DFT results

Calculations on RhSbO4 (I41md) with r2SCAN meta-GGA yield a ΔHf of -1.30 eV atom⁻¹.

Calculations on copper tungsten sulfide (P-42c) with r2SCANh yield a ΔHf of -0.56 eV atom⁻¹.

Calculations on Pt7I8Br6 (Pnnm) with r2SCAN meta-GGA yield a ΔHf of -0.22 eV atom⁻¹.

Calculations on TaW3O12(NO2) (C2) with r2SCAN+U yield a ΔHf of -1.98 eV atom⁻¹.

Calculations on Sc2HO (I41/amd) with r2SCAN meta-GGA yield a ΔHf of -1.75 eV atom⁻¹.

With r2SCAN+rVV10, we obtain for Ga3Te2Se (Cmcm) a ΔHf of -0.49 eV atom⁻¹.

With r2SCAN meta-GGA, we obtain for Nb3C2N (P63/mmc) a ΔHf of -0.80 eV atom⁻¹.

With r2SCAN meta-GGA, we obtain for Fe2Si3 (Pbcn) (non-spin-polarized) a ΔHf of -0.20 eV atom⁻¹.

With r2SCAN+D4, we obtain for Mo5P4Te2 (R3m) a ΔHf of -0.58 eV atom⁻¹.

Calculations on LiCuO2 (I41/amd) with r2SCAN+U yield a ΔHf of -1.22 eV atom⁻¹.

With r2SCAN+rVV10, we obtain for Sr5Ta4O15 (P-3m1) a ΔHf of -3.37 eV atom⁻¹.

With r2SCAN meta-GGA, we obtain for CsAgIn2Te4 (C2/c) a ΔHf of -0.66 eV atom⁻¹.

Calculations on Ga6GeAs4Te5 (Imm2) with r2SCAN meta-GGA yield a ΔHf of -0.33 eV atom⁻¹.

Calculations on NaLa2AuO6 (P21/c) with r2SCAN meta-GGA yield a ΔHf of -2.23 eV atom⁻¹.

With r2SCAN meta-GGA, we obtain for Ti6Al4C7 (P-6m2) a ΔHf of -0.68 eV atom⁻¹.

Calculations on La8LuAgSi6O26 (P3) with r2SCAN meta-GGA yield a ΔHf of -3.44 eV atom⁻¹.

With r2SCAN meta-GGA, we obtain for AgCuHgSiTe4 (I-4) a ΔHf of -0.15 eV atom⁻¹.

Calculations on zinc tungsten oxide (C2/m) with r2SCANh yield a ΔHf of -2.10 eV atom⁻¹. Measurements on ZnWO4 (monoclinic, P2/c) find a formation enthalpy of -2.1262 eV/atom (298 K).

Calculations on Zr6AsS4 (P-62m) with r2SCAN meta-GGA yield a ΔHf of -1.43 eV atom⁻¹.

Calculations on HgBe4Te4S (R3m) with r2SCAN meta-GGA yield a ΔHf of -0.45 eV atom⁻¹.

With r2SCAN+U, we obtain for lithium nickel dioxide (I-4m2) a ΔHf of -1.50 eV atom⁻¹. Measurements on LiNiO2 (R-3m) find a formation enthalpy of -593.2 kJ/mol (powder, 298 K, high-temperature oxide melt drop solution calorimetry).

Calculations on orthorhombic dicalcium stannide with r2SCAN meta-GGA yield a ΔHf of -0.77 eV atom⁻¹.

With r2SCAN+U, we obtain for CuZnVO4 (R3) a ΔHf of -1.79 eV atom⁻¹.

Calculations on Sc3Zr2N5 (R-3m) with r2SCAN meta-GGA yield a ΔHf of -2.12 eV atom⁻¹.

Calculations on HfAlSi (Cmcm) with r2SCAN meta-GGA yield a ΔHf of -0.49 eV atom⁻¹.

With r2SCAN+U, we obtain for FeSbO2F2 (C2/c) a ΔHf of -2.08 eV atom⁻¹.

With r2SCAN meta-GGA, we obtain for Cs2Cu3SnF12 (P21/c) a ΔHf of -2.43 eV atom⁻¹.

Calculations on LiIn3Ta2O6 (P63/mcm) with r2SCAN+rVV10 yield a ΔHf of -2.16 eV atom⁻¹.

Calculations on MgIn4P4Te (P3m1) with r2SCAN+rVV10 yield a ΔHf of -0.42 eV atom⁻¹.

Calculations on Dy4VMn3BeB15 (Pm) with r2SCAN meta-GGA yield a ΔHf of -0.67 eV atom⁻¹.

Calculations on Na2CaTa2Nb2O8 (Pbcm) with r2SCAN meta-GGA yield a ΔHf of -2.67 eV atom⁻¹.

Calculations on CaPt2AuB (Pmm2) with r2SCAN meta-GGA yield a ΔHf of -0.64 eV atom⁻¹.